CuInAg (P21/m, no. 11) by MACE-MPA-0 (machine-learned potential) -> cell volume per atom 17.5 Å3/atom
Cu2InAlSe3S (P1, no. 1) by DFT (PBEsol) -> cell volume per atom 21.8 Å3/atom
HfZrPtSe6 (P3m1) by DFT-LDA -> cell volume per atom 22.2 Å3/atom
BaSr4N2Se2 (C2/m, no. 12) by r²SCAN+D3(BJ) -> cell volume per atom 26.9 Å3/atom
Ga2Se5 (I4/m, no. 87) by HSE06 hybrid DFT -> cell volume per atom 25.5 Å3/atom
diamond-cubic germanium (Fd-3m, no. 227) by PET-OMAD-S (machine-learned potential) -> cell volume per atom 22.8 Å3/atom [expt.: volume 22.63 Å³/atom (diffraction)]
KInO2 (P63/mmc, no. 194), (11-20) in-plane biaxial strain of +1% by DFT-LDA -> cell volume per atom 14.1 Å3/atom
HgMg3SeTe3 (Amm2, no. 38) by MACE-MPA-0 (machine-learned potential) -> cell volume per atom 33.1 Å3/atom
TaFePtPd (I-4m2, no. 119), (001) in-plane biaxial strain of -1% by EAM (force field) (remark: doubtful: it relaxed to a cell whose proportions differ from the given one's by over 8%) -> cell volume per atom 14.5 Å3/atom
RbTl2InBr4 (P2/m) by r2SCAN meta-GGA -> cell volume per atom 38.1 Å3/atom
tin(IV) sulfide (Pbcn, no. 60) by vdW-DF3-opt2 -> cell volume per atom 22.7 Å3/atom
TiSn3O8 (Immm, no. 71) by r²SCAN+D3(BJ) -> cell volume per atom 11.6 Å3/atom